Computed values

## half-Heusler HfPtGe, +3.6% uniaxial deformation along [001]
PET-OMAD-S (machine-learned potential) results
V/N: 19.1 Å^3/atom

## ordered Sc0.75Ga0.25N (space group I4/mmm), under 5 GPa pressure
GGA-PBEsol results
V/N: 10.6 Å^3/atom

## Ba2Ag6AlGa3 (space group P-6m2)
HSE results
V/N: 22.5 Å^3/atom

## CdZrZn2 (space group P4/mmm)
PET-MAD-S 1.6 (machine-learned potential) results
remark: doubtful: it relaxed to a cell whose proportions differ from the given one's by over 8%
V/N: 18.0 Å^3/atom

## CsNaTe (space group P-6m2)
vdW-DF-cx results
V/N: 42.1 Å^3/atom

## TiWPtAl5 (space group Pmm2)
HISS results
V/N: 14.9 Å^3/atom

## TiGeSi (space group Imm2)
r²SCAN results
V/N: 15.0 Å^3/atom

## Ba2GaO3Cl (space group P4/nmm)
MACE-MPA-0 (machine-learned potential) results
V/N: 18.5 Å^3/atom

## Pb3SiGe4 (space group Pmm2)
PET-MAD-S 1.6 (machine-learned potential) results
V/N: 29.1 Å^3/atom

## NaMoO2 (space group R-3m)
LDA results
V/N: 9.9 Å^3/atom

## Sn4SSe2Te (space group C2/m)
r²SCAN results
V/N: 27.7 Å^3/atom

## MgTe (space group P42/mnm)
GGA-PBEsol results
V/N: 34.8 Å^3/atom
experiment: MgTe (P63mc): volume = 32.42 Å³/atom (diffraction)

## Pb3MgSe2Te2 (space group R3m)
GGA-PBEsol results
V/N: 28.9 Å^3/atom

## Na3CuAgAuC6 (space group Cm)
r2SCAN+SOC results
V/N: 17.8 Å^3/atom

## Ag2ZnTiS4 (space group I-4)
ωB97X results
V/N: 22.6 Å^3/atom

## Pt9Al2Ga (space group P-3m1)
HSE12s results
V/N: 14.6 Å^3/atom

## CsLuO2 (space group R-3m)
GGA-PBEsol results
V/N: 17.3 Å^3/atom

## GeN3Cl (space group P21/m)
r²SCAN results
remark: doubtful: it relaxed to a cell whose proportions differ from the given one's by over 8%
V/N: 18.2 Å^3/atom

## CuLaO2 (space group R-3m)
PET-OMAD-S (machine-learned potential) results
remark: doubtful: it relaxed to a cell whose proportions differ from the given one's by over 8%
V/N: 13.4 Å^3/atom

## ZrMo3CN3 (space group Amm2)
r²SCAN results
V/N: 10.7 Å^3/atom

## FeAs2 (space group I4/mcm)
HISS results
V/N: 13.4 Å^3/atom
experiment: FeAs2 (Pnnm): volume = 15.24 Å³/atom (diffraction)

## ZrGaInAl (space group Pmmm)
HSE results
V/N: 18.9 Å^3/atom

## chalcopyrite CuAlS2, -3% (110) biaxial strain
PET-OMAD-S (machine-learned potential) results
V/N: 17.5 Å^3/atom
experiment: unstrained CuAlS2 (I-42d): volume = 18.57 Å³/atom (diffraction)

## Co2AlSi2 (space group P-3m1), +3% (0001) biaxial strain
HSE results
V/N: 12.4 Å^3/atom